First-principles data

The (100) surface of BaMgBiF [P4/nmm] (11.6 Å film) was studied in DFT-HSE06, where its avg. NN distance r_NN equals 2.726 angstrom, its z_max − z_min of the slab's atomic positions equals 9.659 angstrom and its minimum interatomic distance equals 2.490 angstrom.

BiYSe [P4/nmm] was studied in AM05 (remark: doubtful: the k-mesh, or the interpolation on it, may be too coarse), where its density of states within about 0.4 eV of the Fermi energy equals 0.146 states/eV per atom.

A neutral S vacancy in NiPS [Pca21] (24-atom cell) was studied in HSE12s, where its density of states within about 0.4 eV of the Fermi energy equals 0.407 states/eV per atom.

Within DFT-PBEsol, NbTaTi [I4mm] is found to have a mean atomic volume of 17.1 Å3/atom.

BaAlBO3F2 [P-62c] was studied in SCAN0, where its computed maximum bandgap in the neighbourhood of the Fermi energy equals 9.462 eV and its computed ε(lowest unoccupied) − ε(highest occupied) equals 9.462 eV. Measurements on it find an optical gap of 7.52 eV (UV absorption edge).

Within HSEsol, a (001)-oriented surface of NiMoP [Pnma] (10.4 Å slab) is found to have a computed E_g of 0.00 eV. When bulk NiMoP (Fe2P type, P-62m) is measured, the band gap is 0 eV (a metal, no gap).

Within DFT-r2SCAN, a (100)-oriented surface of CrRbCl₃ [C2/c] (12.0 Å slab) (remark: not the ground state) is found to have an E_surf of 0.13 J/m2.

Within HSE12, a neutral W_Ta center in WTa₃ [R-3m] (32-atom supercell) is found to have a density of states within about 0.4 eV of the Fermi energy of 0.781 states/eV per atom.